crystal	case	lab value	theory	volume [Å³/atom]
shandite-type Ni₃Sn₂S₂	15 GPa	Ni3Sn2S2 (R-3m) at ambient pressure: volume = 16.25 Å³/atom (diffraction)	MACE-MPA-0 (machine-learned potential)	14.4